Computed values

Experiment gives InP (F-43m) a Poisson's ratio of 0.292 (isotropic average of measured elastic constants) and a transverse speed of sound of 3.08 km/s. Experiment gives InP (zincblende, F-43m) a longitudinal speed of sound of 5.13 km/s (300 K) and a Debye temperature of 321 K (0 K). Calculations on rock-salt InP (Fm-3m) with DFT (LDA) yield a Poisson's ratio (Voigt–Reuss–Hill average) of 0.343, a longitudinal sound velocity v_l (polycrystalline) of 4.632 km/s, an aggregate shear-wave velocity V_S of 2.263 km/s and a Debye temperature from elastic constants of 279.1 K.
With DFT-PBEsol, we obtain for rock-salt ScP (Fm-3m) a Poisson's ratio (Voigt–Reuss–Hill average) of 0.236, a longitudinal sound velocity v_l (polycrystalline) of 7.441 km/s, an aggregate shear-wave velocity V_S of 4.373 km/s and a Debye temperature from elastic constants of 550.0 K.
With DFT-PBEsol, we obtain for RbK2P (Fm-3m) a Poisson's ratio (Voigt–Reuss–Hill average) of 0.273, a longitudinal sound velocity v_l (polycrystalline) of 3.345 km/s, an aggregate shear-wave velocity V_S of 1.870 km/s and a Debye temperature from elastic constants of 196.7 K.
With DFT-PBEsol, we obtain for PdCoRuW (Pmmm) a Poisson's ratio (Voigt–Reuss–Hill average) of 0.273, a longitudinal sound velocity v_l (polycrystalline) of 5.970 km/s, an aggregate shear-wave velocity V_S of 3.337 km/s and a Debye temperature from elastic constants of 466.9 K.
With DFT-HSE06, we obtain for SnInY6C2 (Fm-3m) a Poisson's ratio (Voigt–Reuss–Hill average) of 0.173, a longitudinal sound velocity v_l (polycrystalline) of 5.698 km/s, an aggregate shear-wave velocity V_S of 3.584 km/s and a Debye temperature from elastic constants of 410.6 K.
With HSEsol, we obtain for ZrRuRhGa (F-43m) a Poisson's ratio (Voigt–Reuss–Hill average) of 0.278, a longitudinal sound velocity v_l (polycrystalline) of 6.146 km/s, an aggregate shear-wave velocity V_S of 3.410 km/s and a Debye temperature from elastic constants of 459.7 K.
Calculations on ZrHf3N (Pm-3m) with DFT-HSE06 yield a Poisson's ratio (Voigt–Reuss–Hill average) of 0.261, a longitudinal sound velocity v_l (polycrystalline) of 4.779 km/s, an aggregate shear-wave velocity V_S of 2.719 km/s and a Debye temperature from elastic constants of 340.9 K.
With PET-OMAD-S (machine-learned potential), we obtain for Zr3As4 (I-43d) a Poisson's ratio (Voigt–Reuss–Hill average) of 0.287, a longitudinal sound velocity v_l (polycrystalline) of 5.302 km/s, an aggregate shear-wave velocity V_S of 2.900 km/s and a Debye temperature from elastic constants of 361.4 K.